crystal & space group & system & theory & remark & result & observed \\
\hline
monoclinic GeSnS₂Se₂ & Pm, No. 6 & - & rVV10 & - & lowest zone-centre optic mode frequency (negative when imaginary) 66.99 cm^-1 & - \\
monoclinic Ga₃P₂Sb & Cm, No. 8 & - & HSE12 & - & calculated direct gap Eg,dir 0.889 eV & Ga3P2Sb (alloy, F-43m): band gap 1.65 eV (film) \\
hexagonal Ta₂Hf₂MoP₅ & P-6m2, No. 187 & - & PBEsol & - & lowest zone-centre optic mode frequency (negative when imaginary) 76.29 cm^-1; basal-plane ρe-ph at room temperature 59.38 uOhm cm; phonon-limited electrical resistivity ρc at room temperature 354.0 uOhm cm; electron-phonon mass enhancement parameter λ 0.567; mean free path of electrons at room temperature 2.667 nm & - \\
tetragonal Fr₂CdH₄ & I4/mmm, No. 139 & on the lattice of Fr2MgH4 & r2SCAN & - & lowest zone-centre optic mode frequency (negative when imaginary) 22.51 cm^-1; mean high-frequency relative permittivity 4.459; polarization-averaged long-wavelength refractive index 2.112; optical birefringence (extraordinary minus ordinary) -0.166 & - \\
monoclinic Ag₃NbS₂TeSe & Cm, No. 8 & -2% biaxial strain in the (001) plane & HSE06 & - & calculated VBM–CBM gap 2.0 eV & - \\
orthorhombic Ti₃Zn₂Ga & Cmmm, No. 65 & - & MACE-MPA-0 (machine-learned potential) & without LO-TO splitting & highest-frequency Γ mode without LO–TO splitting 245 cm^-1 & - \\
rhombohedral ZnMnF₆ & R-3, No. 148 & on the lattice of ZnIrF6 & r2SCAN & - & calculated VBM–CBM gap 2.9 eV & - \\
rhombohedral ordered Mg₀.₈Zn₀.₂Se & R3m, No. 160 & - & BLYP & - & hole effective mass (harmonic mean over directions) 0.470 mₑ & - \\
Ag2Al5 & C2/m & - & HSE06 & - & mean density of states in a window of roughly ±0.2 eV centred on EF 0.283 states/eV per atom & - \\
tetragonal CaYPt₂ & P4/mmm, No. 123 & -1.5% uniaxial strain along [001] & r2SCAN & - & lowest zone-centre optic mode frequency (negative when imaginary) 72.45 cm^-1 & - \\
tetragonal AlLaZnIn₂ & I4mm, No. 107 & - & PBEsol & - & V/N 23 Å³ per atom & - \\
Hf3VC4 & Pm-3m & - & LDA & - & mean density of states in a window of roughly ±0.2 eV centred on EF 0.322 states/eV per atom & - \\